r2SCAN+U run on Co3Li4OF11 (P1) finished: energy above hull = 78 meV/atom, density = 3.69 g/cm³
DFT (r2SCAN) run on BaAc2ZnO5 (I4/mcm) finished: mean Bader basin volume (Ba) = 24.1 Å³, mean Bader basin volume (Zn) = 10.8 Å³, mean Bader basin volume (Ac) = 20.3 Å³, mean Bader basin volume (O) = 14.6 Å³
DFT (r2SCAN) run on Mg8Sc2Y (C2/m) finished: formation energy = -0.01 eV/atom
DFT (r2SCAN) run on ZnPt3Ca2Si4 (P-4m2) finished: formation energy = -0.87 eV/atom
hybrid DFT (HSE06) run on Ti3CrS6 (R-3) finished: computed band gap = 0.16 eV
DFT (r2SCAN) run on ordered NiGe0.5Si0.5 (Pmc21) finished: elastic constant (C11) = 216 GPa, elastic constant (C12) = 130 GPa, elastic constant (C13) = 159 GPa, elastic constant (C22) = 222 GPa, elastic constant (C23) = 105 GPa, elastic constant (C33) = 261 GPa
r2SCAN+rVV10 run on ZrP2O6F2 (P-3m1) finished: electron mass (in the ab plane) = 0.84 m_e, electron mass (along c) = 11 m_e
hybrid DFT (HSE06) run on C10H9AuBrNS (P-1) finished: computed least direct gap = 3.92 eV, computed band gap with spin-orbit coupling = 3.84 eV, computed least direct gap with spin-orbit coupling = 3.85 eV
r2SCAN+rVV10 run on C4H8Cl2N8Zn (P-1) finished: volume = 11.6 Å³/atom [expt.: volume = 12.40 Å³/atom (diffraction)]
r2SCAN+U+rVV10 run on SnTiKCl6 (C2/c) finished: volume = 29.1 Å³/atom
DFT (r2SCAN) run on YMnCoP2 (I-4m2) finished: interband ε2 (3 eV) = 9.7, interband ε2 (5 eV) = 11
DFT (r2SCAN) run on Cr2AgKO7 (Pnma) finished: formation energy = -1.72 eV/atom
DFT (r2SCAN) run on CmCr2B6 (Immm) finished: sizes of spin moments (with spin-orbit coupling, Cm) = 6.33 μB, sizes of spin moments (with spin-orbit coupling, Cr) = 0.40 μB, net spin moment (with spin-orbit coupling) = 5.57 μB per formula unit
DFT (r2SCAN) run on IrMgB (P-6m2) finished: formation energy = -0.44 eV/atom
DFT (r2SCAN) run on CaPd5Bi2 (I4/mmm) finished: mean interband ε2 from 800 to 2500 nm = 45
hybrid DFT (HSE06) run on In2V3Cl8 (C2/m) finished: computed least direct gap = 3.28 eV